DFT results

## orthorhombic ordered Hf0.5Ti0.5GeO4 in Pmmm, orthorhombic
DD-RSH-CAM results
theoretical direct gap E_g,dir: 4.229 eV

## tetragonal AgCuPbSiTe4 in I-4, tetragonal
hybrid DFT (HSE06) results
theoretical direct gap E_g,dir: 1.668 eV
hole effective mass m_h* harmonically averaged over directions: 0.332 mₑ

## ZnGa2SiP4 in I-42m
hybrid DFT (HSE06) results
theoretical direct gap E_g,dir: 2.178 eV

## orthorhombic Al5N2P2As in Imm2, orthorhombic
hybrid DFT (HSE06) results
theoretical direct gap E_g,dir: 2.449 eV

## tetragonal Ru2Ge3 in P-4c2, tetragonal, +3% biaxial (001) strain at constant perpendicular cell length
rev-vdW-DF2 results
theoretical direct gap E_g,dir: 0.304 eV
experimental value: unstrained Ru2Ge3 (tetragonal (high-temperature), P-4c2): band gap 0.34 eV (high-temperature phase, from resistivity, resistivity vs temperature)

## trigonal Ge2Si in P-3m1, trigonal, +1.5% biaxial (0001) strain at constant perpendicular cell length
TASK results
theoretical direct gap E_g,dir: 0.837 eV

## trigonal K2LaAgI6 in P-3m1, trigonal
hybrid DFT (HSE06) results
theoretical direct gap E_g,dir: 3.623 eV

## orthorhombic ordered KNa0.5Li0.5ZnS2 in C222, orthorhombic
WC results
theoretical direct gap E_g,dir: 2.192 eV

## tetragonal Ba2TlVO6 in I4/m, tetragonal, using the Ba2TlNbO6 cell parameters
r²SCAN0+SOC results
remark: doubtful
theoretical direct gap E_g,dir: 3.283 eV

## rhombohedral PbHfO3 in R3m, rhombohedral, (0001)-plane biaxial strain: -0.75%
GLLB-SC results
theoretical direct gap E_g,dir: 5.303 eV
experimental value: unstrained PbHfO3 (perovskite, Pbam): band gap 3.4 eV (optical measurement)

## rhombohedral AgAlSe2 in R-3m, rhombohedral
hybrid DFT (HSE06) results
theoretical direct gap E_g,dir: 2.235 eV
experimental value: AgAlSe2 (chalcopyrite, I-42d): band gap 2.55 eV

## trigonal Al3PSb2 in P3m1, trigonal
DFT (r2SCAN) results
theoretical direct gap E_g,dir: 0.710 eV

## MgBe2ZnS4 in P-42m, +2% biaxial strain in the (001) plane
B3PW91 results
theoretical direct gap E_g,dir: 4.628 eV
total energy per atom referenced to zero strain: 4.520 meV atom⁻¹
direction-averaged in-plane stress σ_ip (positive for tension): 2.113 GPa

## anatase-type ZrO2 in I41/amd
WC results
theoretical direct gap E_g,dir: 4.088 eV
experimental value: ZrO2 (monoclinic, P21/c): smallest direct gap 5.3 eV (electron energy loss spectroscopy)

## cubic Na3AgF3Br in Pm-3m, cubic
WC results
theoretical direct gap E_g,dir: 2.853 eV

## tetragonal AgInGeSe4 in I-4, tetragonal
hybrid DFT (HSE06) results
theoretical direct gap E_g,dir: 1.885 eV

## Rb4Au4Se2TeS in Imm2, at 6 GPa
DFT-LDA results
theoretical direct gap E_g,dir: 1.978 eV

## ZrSe2 in Pnma
hybrid DFT (HSE06) results
theoretical direct gap E_g,dir: 0.573 eV
experimental value: ZrSe2 (P-3m1): smallest direct gap 1.61 eV

## cubic Fr2KYBr6 in Fm-3m, cubic
RS-DDH results
theoretical direct gap E_g,dir: 6.763 eV

## MgCdZn2S4 in P-42m
DFT-LDA results
theoretical direct gap E_g,dir: 1.775 eV

## trigonal Ga2AlN3 in P3m1, trigonal, +3% [0001] uniaxial strain
vdW-DF3-opt1 results
theoretical direct gap E_g,dir: 1.993 eV
experimental value: Ga2AlN3 (alloy, P63mc): band gap 4.09 eV (film, photoluminescence peak)

## BaSbO3 in R-3, -2.25% biaxial strain in the (11-20) plane, other dimensions held
GW (G₀W₀@r²SCAN) results
theoretical direct gap E_g,dir: 2.966 eV
experimental value: unstrained BaSbO3 (breathing-distorted cubic perovskite, Fm-3m): smallest direct gap 2.54 eV (powder, 300 K, diffuse reflectance spectroscopy)

## tetragonal LuInV2O8 in I-4m2, tetragonal
DFT (PBEsol) results
theoretical direct gap E_g,dir: 2.592 eV

## orthorhombic perovskite BiInO3 in Pna21, orthorhombic
r²SCAN+D4 results
theoretical direct gap E_g,dir: 3.572 eV